Calculated properties

crystal & space group & case & theory & remark & result & measured \\
\hline
Ta2ZrC & Cmmm & (001)-plane biaxial strain: +2% & HISS & - & minimum optical phonon frequency ω_min at the Γ point (imaginary modes negative) 129.0 cm^-1 & - \\
Al2AuLiS4 & I-4 & - & PBEsol & - & computed smallest valence-to-conduction band gap at the same k-point 2.216 eV & - \\
LaCaCu2Ga2 & P-3m1 & - & PET-OMAD-S (machine-learned potential) & doubtful: it relaxed to a cell whose proportions differ from the given one's by over 8% & modulus of rigidity (Hill average) 19.77 GPa; Young's modulus (Voigt–Reuss–Hill average) 52.92 GPa; elastic stiffness coefficient c11 110.2 GPa; elastic stiffness coefficient c12 59.33 GPa; elastic stiffness coefficient c13 47.26 GPa; elastic stiffness coefficient c33 45.51 GPa & - \\
Al3Cu2Rh & Cmmm & - & SCAN & - & electronic density of states near the Fermi level (within about 0.2 eV) 0.208 states/eV per atom & - \\
ZrTlCsBr6 & R3 & - & M08-HX & - & computed electronic band gap 6.2 eV & - \\
WAl2O6 & P-31m & - & HSE06 & - & E_f -2.6 eV atom⁻¹ & - \\
Mg4Cu4As3P & I4mm & - & PBEsol & - & cell length a 5.542 Å; length of lattice vector c 12.41 Å; density ρ 5.289 g/cm³; mean NN distance 2.518 Å & - \\
Sc2Se3 & Immm & uniaxial [010] strain of +1% & r²SCAN & - & maximum distance from Sc to its first-shell neighbors 2.733 Å; avg. transverse strain ε_T -0.212 % & - \\
Al2GaN2P & P3m1 & - & SCAN & doubtful: it includes the strain energy of another functional's geometry & E_f -0.7 eV atom⁻¹ & - \\
Bi4PdRh & P2/m & - & LDA & - & electronic density of states near the Fermi level (within about 0.4 eV) 0.328 states/eV per atom & - \\
GaS & R-3m & - & r2SCAN+D3(BJ) & - & E_f -0.8 eV atom⁻¹ & GaS (P63/mmc): formation enthalpy = -194.1 kJ/mol (298 K) \\
Ti6PdSb2 & P-62m & - & r²SCAN & - & bulk resistivity at room temperature 67 uOhm cm & - \\
SnPt2Rh & P4/mmm & uniaxial [110] strain of +2.4% & rev-vdW-DF2 & - & electronic density of states near the Fermi level (within about 0.2 eV) 0.630 states/eV per atom; mean Fermi speed 2.890 10⁵ m/s & - \\
Al8Ga & I4/mmm & - & HSE06 & doubtful: it includes the strain energy of another functional's geometry & E_f 0.0 eV atom⁻¹ & - \\
α-GaAgO2 & R-3m & uniaxial [1-100] strain of -3% & BLYP+D3(BJ) & - & E(ε) − E(0) 7.095 meV atom⁻¹; axial stress under uniaxial loading (tensile positive) -5.933 GPa & - \\
HfLiCsF6 & P312 & - & r²SCAN & - & directional harmonic mean hole mass ⟨1/m_h*⟩⁻¹ 2.364 m_0 & - \\
ZnCa3O4 & Cmmm & uniaxial [001] strain of -1.6% & PBEsol & - & computed smallest valence-to-conduction band gap at the same k-point 3.035 eV & - \\
Cu2ZrLaSb2 & P-3m1 & - & r²SCAN & - & E_f -0.7 eV atom⁻¹ & - \\
RuN2 & Pnnm & at 6 GPa & HSE06 & without LO-TO splitting & ω_max(Γ) 1083 cm^-1 & - \\
GaNi2Co & P4/mmm & - & HISS & doubtful: the cell isn't fully relaxed; without LO-TO splitting & ω_max(Γ) 298 cm^-1 & - \\
CuPdSbO & P4/nmm & lattice fixed to that of PdCuAsO & MACE-MPA-0 (machine-learned potential) & without LO-TO splitting & ω_max(Γ) 561 cm^-1 & - \\
IrCr & P4/mmm & - & HSE06 & - & volume 13 Å³ per atom & - \\
TaCeSbO & P4/nmm & - & PBEsol+U & - & electronic density of states near the Fermi level (within about 0.2 eV) 1.691 states/eV per atom; spin polarisation in the vicinity of the Fermi level 87.50 %; maximum local spin moment 0.623 μB & - \\
In2PbCl6 & R3 & on the lattice of In2PbBr6 & r²SCAN & - & total (electronic + ionic) dielectric constant 15 & - \\
Pb2In2KCs & P4mm & [100]–[001] shear strain: +2.25% & HSE06 & - & minimum optical phonon frequency ω_min at the Γ point (imaginary modes negative) 21.46 cm^-1 & - \\
shcherbinaite (V2O5) & - & uniaxial [010] strain of +1.5% & HSE06 & doubtful: it relaxed to a cell whose proportions differ from the given one's by over 8% & computed smallest valence-to-conduction band gap at the same k-point 4.077 eV; E(ε) − E(0) 1.015 meV atom⁻¹; axial stress under uniaxial loading (tensile positive) 1.594 GPa & unstrained V2O5 (Pmmn): smallest direct gap = 2.3 eV (powder, diffuse reflectance) \\
Ga2CaSiP4 & I-42m & - & r2SCAN+D4 & - & directional harmonic mean hole mass ⟨1/m_h*⟩⁻¹ 0.514 m_0 & - \\
NbHfN2 & P-3m1 & superlattice with a 2 + 2 repeat & r²SCAN & - & electronic density of states near the Fermi level (within about 0.4 eV) 0.242 states/eV per atom & - \\
SnGe4C7 & P3m1 & - & LDA & - & E_f 0.8 eV atom⁻¹ & - \\
hexagonal ZnSe & - & - & PBEsol & - & mean phonon thermal conductivity κ_ph at a temperature of 300 K 16.82 W/m-K; 300 K lattice thermal conductivity (LTC) transverse to the c axis 16.36 W/m-K; lattice thermal conductivity in the c direction at 300 K 17.75 W/m-K; Tr(κ_L)/3 at 300 K with zero isotopic mass variance 17.57 W/m-K & ZnSe (F-43m): thermal conductivity = 18 W/(m K) (polycrystal, CVD), thermal conductivity = 0.2 W/(cm K) (300 K, n-type, approximate); ZnSe (sphalerite, F-43m): thermal conductivity = 19 W/(m K) \\
BiCdSr2Sb & Cmc21 & - & PBEsol & - & volume 33 Å³ per atom & - \\
PtRu7 & P-6m2 & - & PET-OMAD-S (machine-learned potential) & - & E_f 0.0 eV atom⁻¹ & - \\